DFT results

| Crystal | Space group | Case | Theory | Remark | Result | experiment |
|---|---|---|---|---|---|---|
| SnGeS2Se2 | C2/m | two-dimensional (2D) nanosheet, 1 layer | HSE06@PBE | - | conduction band minimum below the vacuum level 5.39 eV | - |
| Ga3NAs2 | Cm | - | DFT (LDA) | - | electronic density of states near the Fermi level (within about 0.4 eV) 0.059 states/eV per atom | - |
| HfZrSi2O8 | I-4 | neutral Hf-on-Si antisite (site 2 of 2), 24-atom cell, from the pure elements | PW91 | doubtful: it includes the strain energy of another functional's geometry | defect formation enthalpy ΔHf -1.33 eV | - |
| (111) germanium surface | - | 16.6 Å film, hydrogen-capped | DFT-PBEsol | doubtful: it includes the strain energy of another functional's geometry | surface formation energy with respect to the bulk and H2 molecules 0.278 J m-2 | - |
| β-H2NiO2 | - | - | LDA+U | - | maximum atom-resolved spin moment 1.702 μ_B | ordered moment = 2 μB (beta, brucite type, powder, for Ni, neutron diffraction) |
| β-Si3N4 | P63/m | neutral Si interstitial, 28-atom cell | HSE06@PBE | - | theoretical maximum bandgap in the neighbourhood of the Fermi energy 2.103 eV; theoretical HOMO-LUMO gap 1.871 eV | undoped Si3N4 (amorphous): band gap = 5.0 eV (stoichiometric) |
| TiTa2NbC4 | R3m | neutral Ta monovacancy (site 2 of 2), 32-atom cell | DFT-PBEsol | - | electronic density of states near the Fermi level (within about 0.4 eV) 0.270 states/eV per atom | - |
| (10-10) Ca2PbF6 surface | P-3m1 | 10.4 Å film | RPBE | - | theoretical E_gap 4.76 eV | - |
| InAlO3 | R32 | - | r2SCAN+D3(BJ) | - | electron effective mass 0.29 m0 | - |
| InGa3P4 | R3m | - | PBE0@PBE | - | theoretical maximum bandgap in the neighbourhood of the Fermi energy 2.588 eV; theoretical HOMO-LUMO gap 2.588 eV | - |
| (001) α-cristobalite silicon(IV) oxide surface | - | 10.7 Å film | RPBE | - | ionisation energy 8.05 eV | SiO2 (amorphous): ionisation energy = 9.4 eV |
| In3As2Sb | Imm2 | (100) surface, 4.5 Å film | DFT-PBE | - | ionisation energy 4.99 eV | - |
| CaMgTe4 | P21/c | - | DFT-r2SCAN | - | cell volume per atom 32.7 Å3/atom | - |
| In4SbAs3 | P-43m | Sn replacing Sb, 1 in 4 | DFT-PBE | doubtful: it includes the strain energy of another functional's geometry | ΔE_sub 0.88 eV | - |
| C15 CaPt2 | - | neutral Pt monovacancy, 24-atom cell, Ca-rich | DFT-PBE | - | defect formation enthalpy ΔHf 0.79 eV | - |
| (110) iron monoboride surface | I41/amd | 5.1 Å film | DFT-PBEsol | - | electron work function 5.31 eV | FeB (Pnma): work function = 3.6 eV |
| (11-20) Ga4PAs3 surface | R3m | 8.0 Å film | DFT-PBE | - | ionisation energy 5.05 eV | - |
| Ga2TeSe | P63mc | two-dimensional (2D) nanosheet, 4 layers | PBE+D3(BJ) | doubtful | ionisation energy 4.23 eV | - |
| LaSbTe | Cmme | Pb replacing Sb, under +0.8% of biaxial strain in the (110) plane (on the ordered crystal's own axes), 1 in 8 | DFT-PBE | - | ΔE_sub 0.71 eV | - |
| (100) TiNbO4 surface | I-4m2 | 3.9 Å film | r2SCAN+rVV10 | - | electron work function 3.84 eV | - |
| WGeSi | Amm2 | Mn replacing W (site 2 of 3), 8.33% Mn | DFT-PBE | - | electronic density of states near the Fermi level (within about 0.4 eV) 0.230 states/eV per atom; spin polarization P close to the Fermi level 9.96 %; total spin magnetic moment of the cell 0.792 μ_B; maximum atom-resolved spin moment 0.924 μ_B | - |
| (110) antifluorite disodium selenide surface | - | 14.5 Å film | DFT-r2SCAN | - | ionisation energy 4.80 eV | - |
| cobalt metal | - | slab cut parallel to the (111) plane, about 8 Å thick, with Rh for the outermost Co | DFT-PBE | - | mean nearest-neighbor separation 2.496 Å; height difference Δz between the highest and lowest atoms 6.343 Å; first-neighbor distance from a substitutional site to the film's host atoms 2.590 Å | - |
| stannic selenide | - | two-dimensional (2D) nanosheet, under +1.5% of biaxial strain in its plane | DFT-PBEsol | - | theoretical maximum bandgap in the neighbourhood of the Fermi energy 0.809 eV; theoretical HOMO-LUMO gap 0.809 eV | - |
| (11-20) NaLi5P2 surface | P3m1 | 6.5 Å film | DFT-HSE06 | - | conduction band minimum below the vacuum level 2.24 eV | - |
| MgZnS2 | P-4m2 | - | WC | - | energy of mixing ΔE_mix (reference states: ZnS and MgS, both in space group F-43m) 15.62 meV per atom | - |
| HgZnS2 | P3m1 | (11-20) surface, 7.9 Å film | HSE06@PBE | - | conduction band minimum below the vacuum level 4.07 eV | - |
| GeBiSbSe4 | R3m | neutral Se monovacancy (next to 3 Bi and 3 Ge), 28-atom cell, from the pure elements | DFT (LDA) | doubtful: it includes the strain energy of another functional's geometry | defect formation enthalpy ΔHf 1.89 eV | - |
| (100) Pb2SnSe3 surface | I4/mmm | 6.4 Å film | DFT-r2SCAN | - | surface energy per unit area 0.53 J m-2 | - |
| (100) α-cristobalite-like carbon dioxide surface | - | 8.0 Å film | PBE0@PBE | - | conduction band minimum below the vacuum level 2.55 eV | - |
| (001) Hf2NbN3 surface | Immm | 9.5 Å film | DFT-PBEsol | - | electron work function 3.62 eV | - |
| Au4ZnCd3 | R-3m | - | DFT-PBE | - | electronic density of states near the Fermi level (within about 0.4 eV) 0.302 states/eV per atom | - |